DFT results

When monoclinic ZrTeS4 (space group P2/m, monoclinic) is calculated with PET-OMAD-S+D3(BJ) (machine-learned potential), the bulk modulus is 43 GPa.

We ran MACE-MPA-0 (machine-learned potential) on orthorhombic Ag10Au2In3Sn (space group Pmmm, orthorhombic) and found that its E_form is -0.06 eV per atom.

When monoclinic CdAsI (space group P2_1/m, monoclinic) (+1.5% biaxial strain in the (001) plane) is calculated with rVV10, the unit-cell edge length a is 4.594 angstrom, the lattice constant b is 4.221 angstrom, the lattice constant c is 11.11 angstrom, the theoretical density is 4.953 g/cm³, the mean nearest-neighbour distance is 2.708 angstrom and the d_min(Cd–first shell) is 2.701 angstrom.

When cubic V3Si (-1.5% uniaxial strain along [111]) is calculated with r²SCAN, the unit-cell edge length a is 4.676 angstrom, the theoretical density is 5.878 g/cm³, the mean nearest-neighbour distance is 2.407 angstrom, the d_min(Si–first shell) is 2.612 angstrom, the maximum first-shell Si–neighbour separation r_max is 2.616 angstrom and the average transverse strain is 0.539 %. In the lab, unstrained V3Si (Pm-3n) shows a = 4.712 Å and a density of 5.7 g/cm³ (298 K).

When monoclinic FeCoPdNi (space group P2/m, monoclinic) (+1% biaxial strain in the (001) plane, other dimensions held) is calculated with GGA-PBEsol, the magnetic moment per atom is 1.38 μ_B/atom. When unstrained FeCoPdNi (alloy, Fm-3m) is measured, the saturation moment per atom is 1.453 μB (50 K, isothermal magnetization).

We ran r²SCAN on orthorhombic Fe2PtPd3Ir2 (space group Pmmm, orthorhombic) (on the lattice of Fe2PtPd3Ni2) and found that its magnetic moment per atom is 1.12 μ_B/atom.

We ran HSE06+D3(BJ) on orthorhombic TaW3S4Se4 (space group Imm2, orthorhombic) and found that its E_form is -0.88 eV per atom.

We ran HISS on ZrVS3Se (space group Pm) (remark: doubtful: the run may have ended in a false, metastable or unconverged electronic or spin state) and found that its calculated band-gap energy is 0.00 eV.